Formula  Symmetry  Case  Method  Bulk modulus B [GPa]  observed
GeO2Pd  P4/mmm  -  DFT-PBEsol  144  -
C2SiTi  P6_3mc  -  PET-OMAD-S (machine-learned potential)  181  -
Ga2InP2Sb  P3m1  -  PET-OMAD-S (machine-learned potential)  62  -
Ge5Si7  P3m1  -  Tersoff (force field)  88  -
NiSn2Zn  P-3m1  -  DFT-PBEsol  87  -
NiAuSn6Bi2  P2  -  PET-OMat-S (machine-learned potential)  48  -
L12 Au3Pd  Pm-3m  -  EAM (force field)  174  -
Li2Lu  Fd-3m  -  SevenNet-l3i5 (machine-learned potential)  30  -
Pb2CGe  Cm  -  PET-MAD-S 1.6 (machine-learned potential)  58  -
Co2H4Zr  I4_1/a  -  MACE-MPA-0 (machine-learned potential)  167  -
InN3Sc2  I4/mmm  on the lattice of YSc2N3  DFT-PBE  145  -
MgNaP  P4/nmm  -  PBEsol+D3(BJ)-ATM  43  -
Al4GaN6Y  Cm  -  PET-OMAD-S+D3(BJ) (machine-learned potential)  177  -
ordered GaSb0.25As0.75  P-43m  -  DFT-PBEsol  61  -
B1 CaTe  -  -  DFT (LDA)  44  bulk modulus 41.8 GPa (high-pressure X-ray diffraction)
Bi2O2Se  I4/mmm  -  DFT-PBE  75  -
rock-salt ScN  Fm-3m  -  DFT (LDA)  230  bulk modulus 221 GPa (powder, synchrotron XRD in a diamond anvil cell to 53.9 GPa)
GePb3Sn  Cm  -  PET-OMat-S (machine-learned potential)  30  -
LaNaO6Sn2  Fm-3m  at 12 GPa  DFT-PBE  207  -
ErHf2Zr  Pmm2  -  PET-OMat-S (machine-learned potential)  82  -
AuCu3Sn4  C2/m  -  MACE-MPA-0 (machine-learned potential)  71  -
NbO9Sr3Ti2  P4/mmm  -  MACE-MPA-0 (machine-learned potential)  172  -
Ag9AuGeIn  Pm  -  MACE-MPA-0 (machine-learned potential)  77  -
BaSrGe2O6  P4/mmm  -  SevenNet-0 (machine-learned potential)  151  -